* YSc4N5 [No. 139], Zr dopant on an Y site (Zr_Y), 1 in every 5 substituted: r2SCAN density of states within about 0.4 eV of the Fermi energy 0.072 states/eV per atom
* lutetium niobate [No. 13]: MACE-MPA-0 (machine-learned potential) ΔEf -3.30 eV per atom
* Bi2O2Se [I4/mmm], (101) surface, 11.2 Å film: LDA theoretical band gap Eg 1.21 eV
* HfZrTiN3 [Imm2], (010) surface, 6.7 Å film: PBEsol specific surface energy 1.57 J m⁻²
* MoWS4 [No. 187], neutral missing S atom (v_S) (next to 3 W), (0001)-oriented, in-plane biaxial strain of -1%, supercell size 24 atoms: rev-vdW-DF2 average outward displacement of the defect's nearest neighbors -0.046 Å, maximum host-atom displacement Δr_max 0.055 Å
* orthorhombic tridymite (SiO2) [C2221], (110) surface, 4.4 Å film: PBE+D4 specific surface energy 0.69 J m⁻²; vs experiment: SiO2 (phase not stated): mean surface energy 0.3 J/m²
* B1 aluminum arsenide(0 0 1), t_film = 13.1 Å: optB88-vdW theoretical band gap Eg 0.00 eV; vs experiment: bulk AlAs (F-43m): band gap 2.16 eV
* W7Mo [No. 115]: r2SCAN lattice parameter a 5.063 Å, unit-cell parameter c 5.044 Å
* tetrapalladium sulfide [No. 114]: PET-MAD-S 1.6 (machine-learned potential) volume per atom 15.0 A^3/atom
* ZrRuNiSi2 [I-4m2], neutral Si vacancy, 25-atom cell: PBE average outward displacement of the defect's nearest neighbors -0.199 Å, maximum host-atom displacement Δr_max 0.348 Å
* Rh3CoNi2 [No. 155]: PBEsol density ρ 10.94 g cm⁻³, nearest-neighbor distance averaged over all atoms 2.558 Å, lattice parameter a 4.536 Å, unit-cell parameter c 12.40 Å, average distance from Co to its 12 nearest neighbors 2.590 Å, average distance from Ni to its 12 nearest neighbors 2.589 Å
* CdZnSeTe(11-20) [No. 156], t_film = 4.4 Å: HSE06@PBE IP 6.36 eV